Simulation summary

| Crystal | Symmetry | Case | Theory | Result | measured |
|---|---|---|---|---|---|
| BeZn$_{3}$Te$_{4}$ | Cm, monoclinic | +1% uniaxial strain along [001] | MACE-MPA-0 (machine-learned potential) | ΔE vs. the undeformed cell 0.546 meV/atom; axial stress under uniaxial loading (tensile positive) 0.626 GPa | - |
| K2ClBr | C2/m | +6.75% shear strain between [100] and [010] | HSE06 | calculated energy gap 5.82 eV | - |
| WNiCuAl | P4mm | - | PBE | volume per atom 13.1 Å^3/atom | - |
| pyrochlore Y$_{2}$Mn$_{2}$O$_{7}$ | - | +1% biaxial strain in the (110) plane | PBEsol | magnetization M 0.55 μB/atom | unstrained Y2Mn2O7 (Fd-3m): saturation moment per atom 0.4818 μB (powder, 5 K, magnetization versus field) |